Calculated properties

Calculations on Sn4ZnSe5 (I4/mmm) with MACE-MPA-0 (machine-learned potential) yield a mean atomic volume of 27.6 Å3/atom. With PBEsol, we obtain for Sc4InN5 (C2/m) (+2% biaxial strain in the (001) plane, other dimensions held) a directionally averaged hole effective mass (harmonic mean) of 0.538 m_0, a strain-induced change in total energy of 13.17 meV/atom and an average in-plane stress (σxx + σyy)/2 (tensile > 0) of 9.039 GPa. Calculations on Zr3GeO8 (P-4m2) with rigid-ion Morse (force field) (remark: doubtful) yield a mean atomic volume of 10.6 Å3/atom. When Zr3GeO8 (I-42m) is measured, the volume is 10.91 Å³/atom (diffraction). Calculations on Mo (Im-3m) (at 10 GPa) with r2SCAN+rVV10 yield a N(E) within ~0.2 eV of EF of 0.551 states/eV per atom, an avg. Fermi velocity vF of 8.682 10⁵ m/s, a directionally averaged bare plasma frequency of 9.029 eV and a (ρλ)_avg over directions of 5.977 10⁻¹⁶ Ω m². Measurements on Mo (Im-3m) find a product of resistivity and mean free path of 7.7 10⁻¹⁶ Ω m² (film, 295 K, by Fuchs' model, Fuchs-Sondheimer fit of resistivity against thickness). Measurements on Mo (Im-3m) at ambient pressure find a plasma energy of 5.78 eV (from infrared Drude fit, optical).